Computed values

PBEsol, at 300 K with vibrations run on InMo₃Te₃ (P6₃/m) finished: volume at 300 K with vibrations by PBEsol = 24.98 Å³ per atom
Boltzmann equation in r2SCAN run on Cs3Ag3P2 (R-3m), temperature: 300 finished: mean lattice thermal conductivity at 300 K by the Boltzmann equation in r2SCAN = 0.62 W/(m K), lattice thermal conductivity in its worst direction at 300 K by the Boltzmann equation in r2SCAN = 0.56 W/(m K), ratio of the best direction's lattice thermal conductivity to the worst's at 300 K by the Boltzmann equation in r2SCAN = 1.17
an optimally tuned hybrid (PBE-based) run on delafossite CuInO₂ (R-3m) finished: tuned share of exact exchange at short range = 26.7 %, spread of the Wannier function that it's tuned on = 1.08 Å²
r2SCAN+rVV10 run on NaGeSbTe3 (P3m1) finished: net moment = 0.0 μB/atom
r2SCAN, harmonic run on Li₂BiInS₄ (C2/c) finished: lowest optical phonon at Γ (negative if imaginary) by r2SCAN = 33 cm⁻¹, highest phonon at Γ without the LO shift by r2SCAN = 327 cm⁻¹, lowest phonon among the waves that double the cell (negative if imaginary) by r2SCAN = 17 cm⁻¹, most imaginary phonon (negative, or 0 if there is none) by r2SCAN = 0 cm⁻¹, top of the phonon spectrum by r2SCAN = 335 cm⁻¹, mean phonon frequency by r2SCAN = 170 cm⁻¹
DFT (PBEsol) run on LiSr2NiN2 (Pmmm) finished: resistivity at 300 K of a square wire 8 nm wide = 3.5 μΩ cm
r2SCAN+rVV10 with independent particles and HSE06's gap, at long wavelengths run on Rb₂SeBr₄ (P4/mmm) finished: long-wave birefringence by independent particles = 0.494, long-wave refractive index by independent particles = 1.96
r2SCAN+rVV10 run on Na₂WSe₄ (Pnma) finished: density = 4.49 g/cm³, energy above competing phases = 53 meV/atom, cohesive energy = 3.84 eV/atom
r2SCAN meta-GGA run on Sr₂PdC₃ (P3m1) finished: energy of formation = -0.2 eV/atom
r2SCAN+rVV10 run on Hf₂Ir₂BiAs (P-4m2) finished: density = 14.00 g/cm³, energy above competing phases = 46 meV/atom, cohesive energy = 6.50 eV/atom
HSE06 hybrid DFT run on Cs3AgO (Pm-3m) finished: calculated band gap = 0.8 eV
DFT (PBEsol) run on Th2AgSi3 (P-6m2) finished: resistivity at 300 K of a square wire 8 nm wide = 24.2 μΩ cm
HSE06 hybrid DFT run on Ra₂SrI₆ (P-3m1) finished: calculated least direct gap = 4.40 eV
r2SCAN+rVV10 run on ThTe₂ (Immm) finished: net moment = 0.0 μB/atom
r2SCAN meta-GGA run on YAgSe2 (R-3m) finished: energy of formation = -1.4 eV/atom
r2SCAN+rVV10 run on NbO₂(ClO₂) (C2) finished: static permittivity = 68
r2SCAN meta-GGA run on K2Se3 (Cmc21) finished: density = 3.38 g/cm³, energy above competing phases = -30 meV/atom, cohesive energy = 2.81 eV/atom; vs experiment: density = 3.31 g/cm³ (directly measured, not X-ray density)
r2SCAN meta-GGA run on spinel CuRh2S4 (Fd-3m) finished: energy of formation = -0.6 eV/atom
PBEsol, at 300 K with vibrations run on Tb₂ZnSb₄ (P-4m2) finished: volume at 300 K with vibrations by PBEsol = 25.58 Å³ per atom
mBJ run on Ba3Th3Sb2As4 (P-3m1) finished: calculated excess of the least direct gap over the band gap in mBJ = 0.28 eV
derived from a calculation of effective masses (r2SCAN on HSE06+D3's structure, without spin-orbit coupling) run on Pb₃Se₂Br₂ (R-3m) finished: mean hole mass within the layers in r2SCAN = 0.32 mₑ
r2SCAN+rVV10 run on BaPdTe₂ (Cmcm) finished: density = 6.17 g/cm³, energy above competing phases = 124 meV/atom, cohesive energy = 4.04 eV/atom
r2SCAN+rVV10 with independent particles and HSE06's gap, where absorption reaches 1 per μm run on CdInBr3 (Pnma) (remark: by direct transitions alone, 0.57 eV above the indirect gap) finished: photon energy at which absorption reaches 1 per μm = 2.40 eV
r2SCAN meta-GGA run on CsCl-type HfRh finished: share of sunlight that a flat surface absorbs = 38 %, plasmonic quality −ε1/ε2 at 633 nm = 0.95, reflectance at 633 nm = 60 %, transmittance of daylight through a film 10 nm thick = 59 %, contrast of the reflectance between polarisations at 633 nm = 0 points, ratio of the second-greatest to the greatest of the three principal plasma energies = 1
a calculation of effective masses (r2SCAN on HSE06's structure, without spin-orbit coupling) run on perovskite-type RbNbO₃ (Amm2) finished: hole mass in the lightest direction = 1.53 mₑ, hole mass in the heaviest direction = 2.63 mₑ, holes' distance to the next band at their edge = 0.06 eV, electrons' least distance to the next band, among the states near their edge = 0.42 eV, holes' least distance to the next band, among the states near their edge = 0.06 eV
r2SCAN+rVV10 run on La₃SnSb (Cmmm) finished: density = 6.58 g/cm³, energy above competing phases = 21 meV/atom, cohesive energy = 4.85 eV/atom, states at Fermi level = 0.36 per eV per atom
a learned potential, on a structure that the potential relaxed and DFT didn't run on B₂O₃ (C2) finished: volume by a learned potential, on a structure that it relaxed and DFT didn't = 11.21 Å³ per atom, formation energy by a learned potential, on a structure that it relaxed and DFT didn't = -2.658 eV per atom, energy above rivals by a learned potential, on a structure that it relaxed and DFT didn't = 28 meV per atom; vs experiment: B2O3 (P3121): volume = 9.05 Å³/atom (diffraction); B2O3 (phase not stated): formation enthalpy = -1272.8 kJ/mol (298 K)
r2SCAN meta-GGA run on Rh₂CuH₂ (I4/mmm) finished: volume = 9 Å³/atom
r2SCAN meta-GGA run on NaLaO₂ (I4₁/amd) finished: bulk modulus = 87 GPa
r2SCAN+rVV10 run on ZrCl₄ (I4/mmm) finished: net moment = 0.0 μB/atom
PBEsol, fully quasi-harmonic run on EuNbN₂ (R-3m) finished: mean linear thermal expansion at 300 K in the full quasi-harmonic approximation by PBEsol = 8.9 10⁻⁶/K
r2SCAN meta-GGA run on Bi₂UO₆ (P-3m1) finished: electronic permittivity = 7.04